Comparing methods with experiment: bulk modulus

rock-salt TiN (Fm-3m). Calculations give 322 GPa with DFT (LDA), 297 GPa with DFT (r2SCAN) and 301.6 GPa with DFT-PBEsol. Measurements give 318 GPa (rock-salt).

YbB12 (Fm-3m). Calculations give 227 GPa with DFT (LDA), 215 GPa with DFT (r2SCAN) and 217 GPa with r²SCAN+rVV10. Experiment gives 201.5 GPa (single crystal, 0 K, ultrasonic pulse-echo).

pyrite-type RuO2. Calculations give 314 GPa with DFT-PBEsol, 339 GPa with DFT (LDA) and 281 GPa with DFT-PBE. In the lab it is 399 GPa (cubic Pa-3).

Tl2O3 (Ia-3). Calculations give 129 GPa with DFT (r2SCAN) and 135 GPa with r²SCAN+rVV10. Measurements give 156 GPa (cubic bixbyite-type, 300 K, high-pressure angle-dispersive powder XRD) and 147 GPa (powder, equation of state).

MnRhAs (P-62m). Calculations give 153 GPa with r²SCAN+rVV10 and 147 GPa with DFT (r2SCAN). Experiment gives 117.2 GPa (high-pressure X-ray diffraction).

Th3P4-type Ti3N4 (I-43d). Calculations give 253.9 GPa with DFT-PBEsol, 148 GPa with DFT (r2SCAN) and 147 GPa with PET-OMat-S (machine-learned potential). Experiment gives 290 GPa (X-ray P-V equation of state in a diamond anvil cell).

black P. Calculations give 34.8 GPa with r²SCAN+rVV10, 35.05 GPa with r²SCAN+D3(BJ) and 39.3 GPa with DFT (LDA). Experiment gives 30 GPa (black).

orthorhombic BaBr2 (Pnma). Calculations give 28.16 GPa with DFT-PBEsol, 30.8 GPa with r²SCAN+rVV10 and 27 GPa with DFT (r2SCAN). In the lab it is 38.6 GPa.

karrooite (MgTi2O5) (Cmcm). Calculations give 183 GPa with PBE0, 185 GPa with DFT (LDA) and 161 GPa with DFT-PBE. Measurements give 158 GPa (karrooite (pseudobrookite type), disordered cations, K' fixed at 4, high-pressure X-ray diffraction), 165 GPa (karrooite (pseudobrookite type), ordered cations, K' fixed at 4, high-pressure X-ray diffraction) and 167 GPa (single crystal, high-pressure single-crystal X-ray diffraction to 8 GPa).

perovskite Ti3AlC. Calculations give 154 GPa with DFT-PBE, 171.3 GPa with hybrid DFT (HSE06) and 162.8 GPa with DFT-PBEsol. In the lab it is 140.4 GPa (powder).

ReO3-type CaZrF6. Calculations give 62 GPa with AFQMC on the volume (with the RPA's size correction) and 61 GPa with DFT (r2SCAN). Measurements give 37 GPa (300 K).

bastnäsite La(CO3)F. Calculations give 107 GPa with DFT (r2SCAN). Experiment gives 105 GPa (bastnäsite, Birch-Murnaghan compression fit).